* N3SO2F (Cc), at 1 GPa: HSE06+D3(BJ) lowest zone-centre optic mode frequency (negative when imaginary) 53.04 1/cm
* monoclinic SnPbBa2O6 (C2/m): PBEsol lowest zone-centre optic mode frequency (negative when imaginary) 55.57 1/cm
* trigonal PbFe5 (P-3m1): HSE06 E_form 0.1 eV/atom
* orthorhombic PbTe (Pnma), on the lattice of TiTe: HSE06 near-Fermi-level density of states (DOS, window half-width ≈ 0.4 eV) 0.280 states/eV per atom
* Ba3Lu4O9 (R32), +1% biaxial strain in the (0001) plane: vdW-DF-cx computed Eg 3.1 eV; vs experimental value: unstrained Ba3Lu4O9 (R3): band gap = 5.64 eV (powder, diffuse reflectance)
* NaAlSnO4 (I-4): PBEsol electron effective mass m* 0.45 mₑ
* chalcopyrite AlCuTe2, +1.5% biaxial strain in the (100) plane: r2SCAN (remark: without LO-TO splitting) maximum zone-center phonon frequency (no LO-TO splitting) 316 1/cm
* tetragonal Co2SrAs2 (I4/mmm): PBEsol+SOC net spin moment 0.2 μB/atom
* rhombohedral In4Cu2Ni (R-3m): HSE06 lowest zone-centre optic mode frequency (negative when imaginary) 71.47 1/cm
* rhombohedral Ta3Sb2 (R-3m), on the lattice of Sc3Sb2: HSE06 near-Fermi-level density of states (DOS, window half-width ≈ 0.2 eV) 0.403 states/eV per atom
* C49 TiSi2 (Cmcm), -2% biaxial strain in the (100) plane: r2SCAN maximum first-shell bond length around titanium 2.793 Å, lattice strain Δd/d0 of the (100) planes 1.206 %
* MgCdZn5S7 (R3m): HSE06 average volume per atom 21 Å3/atom